Simulation summary

## Al₅As₅GaP (#156)
HSEsol results
volume: 22.0 A^3/atom

## NbIr2Cu (P4/mmm)
DFT-PBEsol results
volume: 14.2 A^3/atom

## K₂Li₄BiSb (potassium lithium bismuth antimonide) (#25)
r2SCAN+SOC results
volume: 28.4 A^3/atom

## NbGe2 (I4/mmm)
BEEF-vdW results
volume: 16.6 A^3/atom

## Rb₂AuCl (rubidium gold chloride) (#63), under uniaxial strain of -1.2% in the [010] direction
PET-OMAD-S (machine-learned potential) results
volume: 35.3 A^3/atom

## BaSr₂GaO (barium strontium gallium oxide) (#123)
DFT-r2SCAN results
volume: 28.5 A^3/atom

## TaRh2Zn (P4/mmm)
optB86b-vdW results
volume: 14.7 A^3/atom

## GaAl₂P₃ (gallium aluminum phosphide) (#156), at p = 2 GPa
GFN1-xTB (tight binding) results
volume: 21.2 A^3/atom

## Ta₂Mo₂C₃ (tantalum molybdenum carbide) (#160)
optPBE-vdW results
volume: 12.0 A^3/atom

## Ge2STe2Se (Cm)
rVV10 results
volume: 31.8 A^3/atom

## MoTe2 (Pnnm)
DFT-r2SCAN results
volume: 23.9 A^3/atom
measured: MoTe2 (P63/mmc): volume 24.96 Å³/atom (diffraction)

## β-molybdenum monoboride, +1.2% biaxial strain parallel to (100)
HSEsol results
volume: 10.2 A^3/atom
measured: unstrained MoB (I41/amd): volume 10.23 Å³/atom (diffraction)